Simulation summary

Q: What does DFT-r2SCAN give for Fe2LaAsN (space group Cmcm)?
A: The D_calc is 7.885 g/cm3, the ⟨d_NN⟩ is 2.066 Å, the lattice parameter a is 3.871 Å, the b-axis length is 10.76 Å, the cell parameter along the c axis is 6.864 Å and the average distance d_avg from As to the 6 nearest atoms is 2.451 Å.
When Fe2LaAsN (Cmcm) is measured, a = 3.799, b = 11.115, c = 7.187 Å (300 K, powder X-ray diffraction, on the paper's own axes).